- FeGa (space group R-3m): r2SCAN+rVV10 density of states within about 0.4 eV of the Fermi energy 0.449 states/eV per atom, DOS spin polarization near E_F -57.34 %, maximum atom-resolved spin moment 2.704 Bohr magnetons
- Zr2Ti3V3N4 (space group #6), carbon-on-nitrogen substitution (C_N) (next to 2 Ti and 4 V), 1 in 8: r2SCAN meta-GGA density of states within about 0.4 eV of the Fermi energy 0.594 states/eV per atom
- HgGeTe (space group #156): DFT (PBEsol) density of states within about 0.4 eV of the Fermi energy 0.275 states/eV per atom
- PtTa2Se6, tungsten-on-tantalum substitution (WTa) in a sheet, 1 in 6: r2SCAN meta-GGA density of states within about 0.4 eV of the Fermi energy 0.180 states/eV per atom
- Mn3Sn2Se2 (space group #166), antimony-on-tin substitution (SbSn) (12-fold site), 1 in 8: MS-B86bl density of states within about 0.4 eV of the Fermi energy 0.521 states/eV per atom, DOS spin polarization near E_F 2.22 %, total magnetization of the cell 23.39 Bohr magnetons, maximum atom-resolved spin moment 2.131 Bohr magnetons
- SrCuGaSi2 (space group #119), neutral copper-on-silicon antisite defect (CuSi), 25-atom cell: AM05 density of states within about 0.4 eV of the Fermi energy 0.249 states/eV per atom
- Ti3Cu (space group Pm-3m): AM05 density of states within about 0.4 eV of the Fermi energy 1.494 states/eV per atom
- perovskite YRuO3: DFT (PBEsol) density of states within about 0.4 eV of the Fermi energy 0.576 states/eV per atom, DOS spin polarization near E_F -31.01 %, Hill shear modulus 67.96 GPa, Hill-averaged Young's modulus 183.9 GPa, maximum atom-resolved spin moment 0.586 Bohr magnetons, Hill-averaged Poisson ratio 0.353; vs measured: ordered moment 0.33 μB (for Ru, 1.7 K, neutron powder diffraction)
- SrPdZnGe2 (space group #119): r2SCAN+rVV10 density of states within about 0.4 eV of the Fermi energy 0.312 states/eV per atom
- Cu2ZnAl2 (space group #13), magnesium-on-zinc substitution (MgZn), 1 in 6: DFT (PBEsol) density of states within about 0.4 eV of the Fermi energy 0.240 states/eV per atom
- MnAuSe4 (space group #10), bromine-on-selenium substitution (BrSe) (next to 2 Au and 1 Mn), 6.25% Br: MS0 density of states within about 0.4 eV of the Fermi energy 0.227 states/eV per atom, DOS spin polarization near E_F -46.14 %, total magnetization of the cell 7.048 Bohr magnetons, maximum atom-resolved spin moment 1.986 Bohr magnetons
- Ti5Ge3 (space group #162): HSE06 hybrid DFT density of states within about 0.4 eV of the Fermi energy 0.429 states/eV per atom
- MgPd4As2 (space group P1), neutral Mg vacancy (12-fold site), 28-atom cell: r2SCAN meta-GGA density of states within about 0.4 eV of the Fermi energy 0.393 states/eV per atom
- IrGe4 (space group #152): r2SCAN+D3(BJ) density of states within about 0.4 eV of the Fermi energy 0.213 states/eV per atom
- Ru3PtAl4 (space group Pmmm), Ga substituting for Al (next to 6 Al, 2 Pt and 6 Ru), 1 in 16: HSE06 hybrid DFT density of states within about 0.4 eV of the Fermi energy 0.280 states/eV per atom
- PtPdSn4 (space group P4/mmm), Cu substituting for Pt, 1 in 4: HSEsol density of states within about 0.4 eV of the Fermi energy 0.296 states/eV per atom
- Ti2C (space group #141), germanium-on-carbon substitution (GeC), 1 in 8: DFT-LDA density of states within about 0.4 eV of the Fermi energy 0.646 states/eV per atom
- Ta2MoGa (space group #123), tin-on-gallium substitution (SnGa), 1 in 8: HSE06 hybrid DFT density of states within about 0.4 eV of the Fermi energy 0.408 states/eV per atom
- ZrTaCoSi2 (space group #119), platinum-on-cobalt substitution (PtCo), 1 in 5: r2SCAN meta-GGA density of states within about 0.4 eV of the Fermi energy 0.592 states/eV per atom, DOS spin polarization near E_F 0.75 %, total magnetization of the cell 8.894 Bohr magnetons, maximum atom-resolved spin moment 1.566 Bohr magnetons
- MgY2MnB (space group #123): r2SCAN meta-GGA (remark: doubtful: the average over energy may be far from the value at the Fermi level itself, and can even change the other way) density of states within about 0.4 eV of the Fermi energy 0.433 states/eV per atom
- CaNb6Sn6 (space group #191): DFT (PBEsol) density of states within about 0.4 eV of the Fermi energy 0.540 states/eV per atom
- YCuAl (space group #189), neutral copper monovacancy (VCu) (next to 6 Al and 3 Y), 27-atom cell: DFT (PBEsol) density of states within about 0.4 eV of the Fermi energy 0.581 states/eV per atom
- 1T-VS2, antimony-on-sulfur substitution (Sb_S), 1 in 18: DFT-LDA density of states within about 0.4 eV of the Fermi energy 0.653 states/eV per atom, DOS spin polarization near E_F 1.36 %, maximum atom-resolved spin moment 0.931 Bohr magnetons
- Sn5Ge4Si (space group #8), antimony-on-tin substitution (SbSn) (site 5 of 5), 10% Sb: r2SCAN+D3(BJ)-ATM density of states within about 0.4 eV of the Fermi energy 0.238 states/eV per atom